With G₀W₀@r2SCAN, before the exciton, we obtain for SnCaK2O4 (C2/m, monoclinic) a calculated G0W0 band gap without excitonic effects of 4.69 eV. With RPBE, we obtain for Cs2Si2S5 (I-42m, tetragonal) (compare: structure) a GGA-RPBE energy gap of 2.94 eV. With r2SCAN, we obtain for LaNiAsO (P4/nmm) a heat of formation of -2.05 eV per atom. Calculations on PdOsNp (P3m1, trigonal) with PBE yield a net magnetic moment μ of 1.25 μ_B/atom. Calculations on tungsten oxytetrafluoride (WOF4) (I4, tetragonal) with r2SCAN+rVV10 yield a bulk elastic modulus of 24 GPa. Calculations on PbTl2Rh3 (P6/mmm, hexagonal) with PBEsol yield a net magnetic moment μ of 0.00 μ_B/atom. Calculations on HBr2 (P2_1/c, monoclinic) with r2SCAN+rVV10 yield a heat of formation of -0.16 eV per atom. With r2SCAN+rVV10, we obtain for Mo2LiO4 (C2/m, monoclinic) a net magnetic moment μ of 0.00 μ_B/atom. With PBEsol+DMFT at 600 K with a fixed double counting, paramagnetic, we obtain for Ni4As3Se5 (R3, rhombohedral) an E_g (DMFT, paramagnetic) of 0.0 eV, a DMFT quasiparticle mass enhancement m*/m_b of 1.3, a Sommerfeld coefficient γ per formula unit from DMFT of 17.8 mJ/(mol K²), a largest unscreened (instantaneous) local moment along one axis within DMFT of 1.06 Bohr magnetons and a largest persistent on-site moment along one axis in the paramagnetic DMFT solution of 0.2 Bohr magnetons. With r2SCAN+U, we obtain for Na3FeO4 (I-42m) a heat of formation of -1.44 eV per atom. Calculations on Ag2Tm5Na3Te10 (P-3m1, trigonal) with HSEsol (remark: 4f levels left out) yield a calculated band gap of 0.73 eV. With r2SCAN+rVV10, we obtain for rubidium oxide (Rb2O) (Fd-3m, cubic) a net magnetic moment μ of 0.00 μ_B/atom. Calculations on Au3Mn5Li (C2, monoclinic) with r2SCAN yield a volume of 15.6 Å³/atom. Calculations on CaFe2O4 (C2221) with PBE yield a heat of formation of -1.79 eV per atom. When CaFe2O4 (Pnma) is measured, the formation enthalpy is -1480 kJ/mol (298 K, thermochemical tables). With r2SCANh, we obtain for orthorhombic yttrium orthoaluminate a volume of 10.1 Å³/atom. In experiments on YAlO3 (P63/mmc), the volume is 12.34 Å³/atom (diffraction). Calculations on MoCu3La4O12 (R3m, rhombohedral) with r2SCAN (remark: the magnetic order is undecided) yield a net magnetic moment μ of 0.05 μ_B/atom. Calculations on AlGdSi (I4_1md, tetragonal) with r2SCAN yield a mass per unit volume of 5.70 g/cm³, an energy above the lowest-energy combination of other phases of -43 meV per atom, a cohesive energy (E_coh) of 4.76 eV per atom and a N(E_F) of 0.08 per eV per atom. Calculations on OsNi2Li3O6 (C2/m, monoclinic) with r2SCAN yield a maximum atomic magnetic moment μ_max of 1.56 Bohr magnetons and a net magnetization of 0.00 T. Calculations on NiMn2TiO6 (R3) with r2SCAN+U yield a mass per unit volume of 5.08 g/cm³ and an energy above the lowest-energy combination of other phases of 35 meV per atom. Calculations on SnHgNa2 (F-43m, cubic) with HSE06 yield a calculated band gap of 0.00 eV. With r2SCAN, we obtain for Co2MnHfB (P4/mbm, tetragonal) a net magnetic moment μ of 0.00 μ_B/atom. Calculations on NbTl3Se4 (I-43m, cubic) with r2SCAN yield a heat of formation of -0.71 eV per atom. With PBEsol, we obtain for MoCsCl6 (R-3m, rhombohedral) a heat of formation of -1.22 eV per atom. With HSE06, we obtain for Cs3PdC3N3 (P-62m, hexagonal) a calculated band gap of 2.99 eV.